First-principles data

Compound, Space group, System, Method, Remark, Result, experiment
trigonal PtSeTe, P3m1, "(11-20) surface plane, d_slab = 7.8 Å", DFT-PBE, -, workfunction 4.92 eV, -
monoclinic NbWTe4, Cm, "free-standing 2D crystal, 1-layer slab", rVV10, -, N(E) within ~0.2 eV of EF 0.672 states/eV per atom, -
rhombohedral ordered Ge0.75Si0.25, R3m, "(11-20) surface plane, 4.0 Å thick hydrogen-passivated film", MS2, -, ionization energy 5.19 eV, -
xenotime YPO4, I41/amd, "point defect F_{O}, substitution level 1/24", DFT-PBEsol, -, total magnetic moment per cell 1 Bohr magnetons; maximum local spin moment 0.122 Bohr magnetons, -
Al5P2As3, I-4m2, -, r2SCAN+rVV10, -, calculated electronic band gap 1.71 eV, -
monoclinic H4CoO2Cl2, C2/m, -, DFT-r2SCAN, -, b-axis length 8.370 Å, "a = 7.28, b = 8.552, c = 3.573 Å (298 K, X-ray powder diffraction, on the paper's own axes)"
monoclinic Ni3In2Bi2, C2/m, "(001) surface plane, d_slab = 10.2 Å", DFT-r2SCAN, -, surface energy per unit area 0.56 J/m2, -
zinc-blende AlN, -, "(110) surface plane, d_slab = 7.8 Å", PBE+D3(BJ), doubtful: it includes the strain energy of another functional's geometry, surface energy per unit area 2.63 J/m2, -
tetragonal WSi2, -, "neutral point defect v_{W}, 27-atom cell, W-rich growth conditions", DFT-PBE, doubtful: it includes the strain energy of another functional's geometry, energy of formation 3.19 eV, -
tetragonal Y2ScInN4, I4/mmm, "neutral point defect v_{Y}, 32-atom cell, μi = μi(pure element)", DFT-r2SCAN, doubtful: it includes the strain energy of another functional's geometry, energy of formation 9.78 eV, -
gamma-GaSe, -, "neutral point defect Se_{Ga} (site 2 of 2), 28-atom cell, Se-rich growth conditions", PBE+D3, doubtful: it includes the strain energy of another functional's geometry, energy of formation 1.59 eV, -
rock-salt GeTe, -, -, MACE-MPA-0 (machine-learned potential), -, mean atomic volume 27.1 Å³/atom, volume = 27.16 Å³/atom (diffraction)